Computed values

Q: What does DFT (r2SCAN) give for CaMgAg in #107 (remark: doubtful)?
A: The DOS near E_F (about ±0.2 eV) is 0.494 states/eV per atom.

Q: What does evGW@r2SCAN give for BAl3P2As2 in Pmm2?
A: The computed minimum direct band gap is 1.683 eV.

Task: estimate the DFT (r2SCAN) result for Ag₂HgSnS₃Se in #8 (uniaxial strain ∥ [010]: +2%, transverse dimensions constant).
Answer: frequency of the lowest Γ-point optical mode (negative values denote imaginary frequencies) 21.06 1/cm

Task: estimate the DFT (r2SCAN) result for Ti₃Cu₄ in #139 ((001) in-plane biaxial strain of -2%).
Answer: volume per atom 13 Å^3/atom
Measurements on unstrained Ti3Cu4 (I4/mmm) find a volume of 13.86 Å³/atom (diffraction).